Computed values

HSE06 run on NaCaWReO8 (I-4, #82), temperature: 300 finished: HSE06 κph(300 K) along the crystallographic c axis from the Peierls–Boltzmann equation = 1.07 W/mK
HSE06 run on AlWO4 (C2/m, #12), temperature: 300 finished: HSE06 κph(300 K) along the crystallographic c axis from the Peierls–Boltzmann equation = 26.95 W/mK
HSE06 run on alumotantite (AlTaO4), temperature: 300 finished: HSE06 κph(300 K) along the crystallographic c axis from the Peierls–Boltzmann equation = 12.38 W/mK [measured: AlTaO4 (C2/m): thermal conductivity 3.9 W/(m K) (polycrystal, 94.5% dense, 298 K, laser flash with DSC heat capacity)]
HSE06 run on TaSbO5 (P-1, #2), temperature: 300 finished: HSE06 κph(300 K) along the crystallographic c axis from the Peierls–Boltzmann equation = 19.48 W/mK
HSE06 run on HoTa3O6 (P6_322, #182), temperature: 300 finished: HSE06 κph(300 K) along the crystallographic c axis from the Peierls–Boltzmann equation = 9.01 W/mK
HSE06 run on MgO (Fm-3m, #225), temperature: 300 finished: HSE06 κph(300 K) along the crystallographic c axis from the Peierls–Boltzmann equation = 54.28 W/mK [measured: thermal conductivity 38 W/(m K) (ceramic, 298 K)]
HSE06 run on Mg2SeS (I-42d), temperature: 300 finished: HSE06 κph(300 K) along the crystallographic c axis from the Peierls–Boltzmann equation = 13.63 W/mK
HSE06 run on LiCoSiO4 (P4_122, #91), temperature: 300 finished: HSE06 κph(300 K) along the crystallographic c axis from the Peierls–Boltzmann equation = 46.55 W/mK
HSE06 run on CaV2O6 (C2/c, #15), temperature: 300 finished: HSE06 κph(300 K) along the crystallographic c axis from the Peierls–Boltzmann equation = 3.43 W/mK
HSE06 run on Na4Cu6O5 (P31c, #159), temperature: 300 finished: HSE06 κph(300 K) along the crystallographic c axis from the Peierls–Boltzmann equation = 1.00 W/mK
HSE06 run on Rh2WO6 (P-31m), temperature: 300 finished: HSE06 κph(300 K) along the crystallographic c axis from the Peierls–Boltzmann equation = 29.21 W/mK
HSE06 run on ZnBeVBO6 (C2, #5), temperature: 300, grain: 20 finished: HSE06 κph(300 K) along the crystallographic c axis from the Peierls–Boltzmann equation = 9.91 W/mK
HSE06 run on Be2GeS4 (P-42m, #111), temperature: 300, grain: 20 finished: HSE06 κph(300 K) along the crystallographic c axis from the Peierls–Boltzmann equation = 31.53 W/mK
HSE06 run on Sc3TaS7 (R-3), temperature: 300 finished: HSE06 κph(300 K) along the crystallographic c axis from the Peierls–Boltzmann equation = 1.73 W/mK
HSE06 run on LiScF4 (I41/a), temperature: 300 finished: HSE06 κph(300 K) along the crystallographic c axis from the Peierls–Boltzmann equation = 4.38 W/mK
HSE06 run on CuBe2AlSe4 (I-4, #82), temperature: 300 finished: HSE06 κph(300 K) along the crystallographic c axis from the Peierls–Boltzmann equation = 14.51 W/mK